Simulation summary

| formula | symmetry | system | theory | remark | result | expt. |
|---|---|---|---|---|---|---|
| HfAg2TeO6 | Fm-3m, #225 | - | HSE | - | lattice constant a 7.906 Å; ρ 8.303 g/cc; mean nearest-neighbour (NN) spacing 2.095 Å | - |
| MgIrRhAl | F-43m | - | PET-OMat-S (machine-learned potential) | - | lowest optical phonon frequency at Γ (imaginary shown as negative) 164.7 1/cm | - |
| Pt9GdMg2 | R-3m, #166 | - | HSE | doubtful: it includes the strain energy of another functional's geometry | ΔE_f -0.71 eV/atom | - |
| TaLiTe2 | P63/mmc, #194 | - | GGA-PBEsol | - | ρ 8.368 g/cc; mean nearest-neighbour (NN) spacing 2.805 Å; lattice constant a 3.712 Å; cell parameter along the c axis 14.74 Å; average Te-site bond length (6 nearest neighbors) 2.826 Å | - |
| ordered Zr0.5Ti1.5Ge | Fmm2, #42 | +2.4% uniaxial strain along [100] | GGA-PBEsol | - | electronic density of states near the Fermi level (within about 0.2 eV) 0.690 states/eV per atom; strain energy 5.891 meV per atom; uniaxial stress (tension positive) 4.486 GPa | - |
| Co2Pt4AuPd | P4mm | - | EAM (force field) | - | lowest optical phonon frequency at Γ (imaginary shown as negative) 41.38 1/cm | - |
| Sc3Y4BN8 | P3m1 | - | r2SCAN-L | doubtful: the gap is so narrow that the bands may be crossed or inverted | computed bandgap energy 0.02 eV | - |
| ordered Ta0.5Nb0.5As | Cm, #8 | - | r²SCAN | - | mean atomic volume 17.7 Å3/atom | - |
| ScGe2 (scandium digermanide) | Cmcm, #63 | -0.8% biaxial strain in the (001) plane | r²SCAN | - | lattice constant a 3.829 Å; length of lattice vector b 14.96 Å; cell parameter along the c axis 3.806 Å; ρ 5.794 g/cc; mean nearest-neighbour (NN) spacing 2.675 Å; shortest bond length from Sc to its first coordination sphere 2.788 Å | - |
| Li8WSe3O16 | P2 | - | GGA-PBEsol | - | effective mass of electrons 1.01 m0 | - |
| CrB | Cmcm | - | HSE | - | mean atomic volume 8.0 Å3/atom | volume = 8.50 Å³/atom (diffraction) |
| Ge2BiIn3Te8 | Pm, #6 | - | r2SCAN+rVV10 | - | electronic density of states near the Fermi level (within about 0.4 eV) 0.211 states/eV per atom | - |
| SnCd3O | Pm-3m, #221 | - | OFR2 | - | mean atomic volume 19.9 Å3/atom | - |
| D019 Fe3Ga | P63/mmc | +2% uniaxial strain along [0001] | LDA | - | magnetic moment per atom 1.51 μB/atom | - |
| Ga4CuRu3 | R-3m, #166 | - | r²SCAN | - | ρ 9.992 g/cc; mean nearest-neighbour (NN) spacing 2.552 Å; lattice constant a 4.240 Å; cell parameter along the c axis 20.68 Å; average Cu-site bond length (14 nearest neighbors) 2.751 Å | - |
| Al4B3P3As4 | R3m, #160 | +1.5% uniaxial strain along [0001], other dimensions held | AK13 | - | hole eff. mass (directional harmonic avg.) 0.356 m0 | - |
| Mo3Ru4Zn | R-3m | - | r2SCAN+SOC | - | mean atomic volume 14.4 Å3/atom | - |
| CrO2 (chromium(IV) oxide) | R3m, #160 | on the lattice of MoO2 | PBEsol+DMFT | - | maximum PM-phase persistent d-shell moment 0.375 μB; maximum short-time (τ = 0) d-shell moment 1.883 μB; ratio of the quasiparticle effective mass to the band mass 1.841 | - |
| Hf2TaTe6 | C2/m | - | optB88-vdW | - | mean atomic volume 30.8 Å3/atom | - |
| Ba3SiS4O | R3m, #160 | at 2 GPa | r2SCAN+SOC | - | mean atomic volume 26.8 Å3/atom | - |
| PbCuSiP3 | Cm, #8 | - | GGA-PBEsol | - | mean atomic volume 20.5 Å3/atom | - |
| TlRhTaLi | F-43m, #216 | - | PET-OMat-S+D3(BJ) (machine-learned potential) | - | ΔE_f -0.17 eV/atom | - |
| C7Si5 | Pm, #6 | - | PET-MAD-S 1.6 (machine-learned potential) | - | lowest optical phonon frequency at Γ (imaginary shown as negative) 155.1 1/cm | - |
| rhombohedral potassium metaniobate | - | -4.5% biaxial strain in the (11-20) plane | HSE | - | computed bandgap energy 3.54 eV | - |
| AuCuY2Mg3 | P1, #1 | - | SevenNet-l3i5 (machine-learned potential) | - | bulk modulus K 45 GPa | - |
| In2B3AsSb4 | R3m, #160 | - | r²SCAN | - | ΔE_f 0.29 eV/atom | - |
| BaMoSe3 | Pm-3m | - | WC | - | electronic density of states near the Fermi level (within about 0.2 eV) 0.691 states/eV per atom | - |
| SnCs2BrCl3I2 | Amm2, #38 | - | LDA | doubtful: it includes the strain energy of another functional's geometry | ΔE_f -1.60 eV/atom | - |
| KCsGe2As2 | P3m1, #156 | - | GGA-PBEsol | - | mean atomic volume 28.6 Å3/atom | - |
| GaIr2Ti | I4/mmm, #139 | -3% uniaxial strain along [001] | r²SCAN | - | mean atomic volume 14.2 Å3/atom | - |
| Mn2Ir3Ge | P-3m1 | at 6 GPa | r²SCAN | - | electronic density of states near the Fermi level (within about 0.2 eV) 0.291 states/eV per atom; Hill-averaged shear modulus G_H 110.6 GPa; VRH Young's modulus 292.1 GPa; elastic tensor component C11 439.6 GPa; elastic tensor component C12 208.3 GPa; elastic tensor component C13 170.4 GPa | - |
| C2H5F6N2Bi | P21/c, #14 | on the lattice of C2H5F6N2Sb | HSE06+D3 | - | effective mass of electrons 1.95 m0 | - |